DFT results

compound; space group; system; theory; remark; result; lab value
ordered Si0.5Ge0.5; R-3m; -0.75% biaxial strain parallel to (0001); GGA-PBEsol; -; "cell parameter a 3.899 Å; lattice constant c 19.32 Å; volumetric mass density 3.944 g/cm³; average nearest-neighbor distance ⟨d_NN⟩ 2.390 Å; shortest Ge nearest-neighbour distance 2.405 Å; d_max from Ge to its first coordination shell 2.416 Å"; -
CdHgSeTe; I-4m2; -; TPSS; doubtful: it includes the strain energy of another functional's geometry; enthalpy of formation -0.31 eV/atom; -
Se (selenium); P3121; -0.8% biaxial strain parallel to (0001); PBE+D3; -; volume per atom 25.1 Å³/atom; unstrained Se (P3221): volume = 27.10 Å³/atom (diffraction)
AlCdInO4; R3m; -; GGA-PBEsol; -; electron effective mass 0.22 m0; -